Formula & Space group & System & observed & Theory & Computed minimum direct band gap [eV] \\
\hline
ordered Mg$_{0.5}$Zn$_{0.5}$O & Pm, No. 6 & +1.5% shear, axes [001] and [010] & Mg0.5Zn0.5O (alloy, P63mc): band gap 4.5 eV (film) & HSE06@PBE & 3.436 \\
K2RbBiCl6 & Fm-3m & - & - & HSE06 & 4.937 \\
2H-WSe2 & P63/mmc & - & smallest direct gap 1.73 eV (2H) & rev-vdW-DF2 & 1.516 \\
HfZr$_{2}$SiO$_{8}$ & P$\bar{4}$m2, No. 115 & - & - & vdW-DF-C09 & 1.575 \\